{"formula": "Sr2Ca", "sg": "R-3m", "xc": "HISS", "computed E_g [eV]": 0.0}
{"formula": "rhombohedral Cu2TeCl6", "sg": "R-3", "xc": "HSE06+D3", "computed E_g [eV]": 2.9}
{"formula": "monoclinic SnN3Cl", "sg": "P2_1/m", "xc": "WC", "computed E_g [eV]": 2.2}
{"formula": "monoclinic NaAuF2", "sg": "P2_1/m", "xc": "WC", "computed E_g [eV]": 0.0}
{"formula": "cubic ScCo3C", "sg": "Pm-3m", "xc": "DFT-HSE06", "computed E_g [eV]": 0.0}
{"formula": "orthorhombic ordered Sn0.25Si0.75Pb", "sg": "Amm2", "xc": "DFT-r2SCAN", "computed E_g [eV]": 0.0}
{"formula": "rhombohedral GaAl3BAs5", "sg": "R3m", "case": "-0.75% equibiaxial strain in (0001)", "xc": "RS-DDH", "computed E_g [eV]": 0.8}
{"formula": "orthorhombic Pt2CuAl", "sg": "Pmmm", "xc": "DFT-r2SCAN", "computed E_g [eV]": 0.0}
{"formula": "tetragonal Ba3Ti2S6", "sg": "I4/mmm", "case": "-1% equibiaxial strain in (001)", "xc": "DFT-HSE06", "computed E_g [eV]": 0.0}
{"formula": "h-BN", "experiment": "band gap 6.0 eV (hexagonal (α-BN), approximate)", "xc": "DFT-HSE06", "remark": "doubtful: the step to a band edge, which was taken from another method's bands, may not hold here", "computed E_g [eV]": 5.5}
{"formula": "3R-MoS2", "sg": "R3m", "case": "-2.4% biaxial strain in the (0001) plane, other dimensions held", "xc": "B1WC", "computed E_g [eV]": 1.7}
{"formula": "tetragonal ordered In0.2Ga0.4Al0.4P", "sg": "I-4m2", "xc": "r2SCAN+D3(BJ)-ATM+SOC", "computed E_g [eV]": 1.6}
{"formula": "monoclinic Cd2HgSe3", "sg": "Cc", "case": "-1.5% equibiaxial strain in (001)", "xc": "HSEsol", "computed E_g [eV]": 0.9}
{"formula": "tetragonal YNiAl5", "sg": "P4/mmm", "xc": "DFT-HSE06", "computed E_g [eV]": 0.0}
{"formula": "triclinic CuAgAl2C2O2Cl8", "sg": "P1", "case": "uniaxial strain ∥ [010]: +0.75%", "xc": "DD-RSH-CAM", "computed E_g [eV]": 8.4}
{"formula": "AuPt2", "sg": "C2/m", "case": "on the lattice of AuCu2", "xc": "HSE12s", "computed E_g [eV]": 0.0}
{"formula": "cubic Ba2RuInO6", "sg": "Fm-3m", "case": "+1% equibiaxial strain in (111)", "xc": "B1WC", "remark": "not the ground state", "computed E_g [eV]": 2.1}
{"formula": "monoclinic SbSeCl", "sg": "P2_1/m", "case": "in the AsSeCl lattice", "xc": "DD-r2SCANH", "computed E_g [eV]": 1.4}
{"formula": "rhombohedral ordered Cd0.25Zn0.75S0.75Se0.25", "sg": "R3m", "xc": "mBJ", "computed E_g [eV]": 3.0}
{"formula": "rhombohedral ordered Sr0.5Ca1.5Pb3Ga", "sg": "R3m", "xc": "DFT-r2SCAN", "computed E_g [eV]": 0.0}
{"formula": "wurtzite BeSe", "sg": "P63mc", "experiment": "BeSe (adamantine, F-43m): band gap 4.3 eV (300 K)", "xc": "evGW0@r2SCAN", "computed E_g [eV]": 4.5}
{"formula": "β-TeO3", "case": "uniaxial strain ∥ [0001]: -0.8%", "experiment": "unstrained TeO3 (R-3c): optical gap 3.1 eV (at an unstated temperature, by diffuse reflectance)", "xc": "DFT-PBEsol", "remark": "doubtful: two programs disagree under PBEsol", "computed E_g [eV]": 1.2}
{"formula": "tetragonal Ni6GeAs", "sg": "P4/mmm", "xc": "N12", "computed E_g [eV]": 0.0}
{"formula": "scheelite-type ScVO4", "sg": "I41/a", "case": "+0.75% biaxial strain in the (001) plane", "experiment": "unstrained ScVO4 (I41/amd): optical gap 3.49 eV (77 K, lowest band of the luminescence excitation spectrum)", "xc": "vdW-DF2", "computed E_g [eV]": 2.2}
{"formula": "tetragonal Ba2MgS2Cl2", "sg": "I4/mmm", "xc": "TPSSh", "computed E_g [eV]": 3.3}
{"formula": "InAlSb2", "sg": "P-4m2", "xc": "DFT-HSE06", "computed E_g [eV]": 1.2}
{"formula": "tetragonal SnO2", "sg": "P4_2/nmc", "experiment": "SnO2 (P42/mnm): band gap 3.6 eV (300 K, optical)", "xc": "DSH", "computed E_g [eV]": 3.5}
{"formula": "monoclinic HSbS2", "sg": "C2/m", "case": "+0.8% equibiaxial strain in (010)", "xc": "BEEF-vdW", "computed E_g [eV]": 1.4}
{"formula": "tetragonal Rh5Ni", "sg": "P4/mmm", "case": "uniaxial strain ∥ [001]: -1%", "xc": "r2SCAN-L", "computed E_g [eV]": 0.0}
{"formula": "monoclinic AlBiO3", "sg": "C2/m", "case": "-1% equibiaxial strain in (001)", "xc": "DFT-PBEsol", "computed E_g [eV]": 2.3}
{"formula": "monoclinic ordered Cs1.5Rb0.5CuP", "sg": "Pm", "case": "-1.2% equibiaxial strain in (100)", "xc": "DFT (LDA)", "computed E_g [eV]": 0.9}
{"formula": "tetragonal Rb2AlH5", "sg": "P4/mmm", "xc": "DFT-HSE06", "computed E_g [eV]": 3.2}